Calculated properties

MACE-MPA-0 (machine-learned potential) run on Pb₂HfTiO₆ (space group #25), -1.6% biaxial strain in the (001) plane finished: volume = 14 Å³ per atom
rVV10 run on PbGeSe₃ (space group #156), -1.5% biaxial strain in the (0001) plane finished: volume = 26 Å³ per atom
PET-OMat-S (machine-learned potential) run on Sr2CuWO6 (space group I4/m), at 10 GPa finished: volume = 12 Å³ per atom [experimental value: Sr2CuWO6 (I4/m) at ambient pressure: volume = 12.40 Å³/atom (diffraction)]
PBE run on RhAl (space group P3m1) finished: volume = 15 Å³ per atom
MACE-MPA-0 (machine-learned potential) run on InAg₇O₄ (space group #166) (remark: doubtful: it relaxed to a cell whose proportions differ from the given one's by over 8%) finished: volume = 19 Å³ per atom
rev-vdW-DF2 run on Sn₂Si₄C₃Ge₃ (space group #156), at 4 GPa finished: volume = 16 Å³ per atom
PBE run on K4ZnCSe (space group R3m) finished: volume = 32 Å³ per atom
PBEsol run on TiO₂-B finished: volume = 12 Å³ per atom [experimental value: TiO2 (P42/mnm): volume = 10.38 Å³/atom (diffraction)]
RPBE run on CsAu3Se2 (space group P-3m1), -2.25% biaxial strain in the (10-10) plane finished: volume = 38 Å³ per atom [experimental value: unstrained CsAu3Se2 (P-3m1): volume = 29.64 Å³/atom (diffraction)]
PBEsol run on ZnO finished: volume = 12 Å³ per atom [experimental value: volume = 11.90 Å³/atom (298 K, diffraction)]
PBEsol run on MgZn₅O₆ (space group #8) finished: volume = 12 Å³ per atom
rev-vdW-DF2 run on CuSn2SbF8 (space group P4mm) finished: volume = 15 Å³ per atom